Computed values

In the lab, Bi2(SeO3)2(SeO4) (C2/c) shows a volume of 14.59 Å³/atom (173 K, diffraction). When Bi2(SeO3)2(SeO4) [C2/c] is calculated with r²SCAN+rVV10, the average volume per atom is 14.5 Å³ per atom.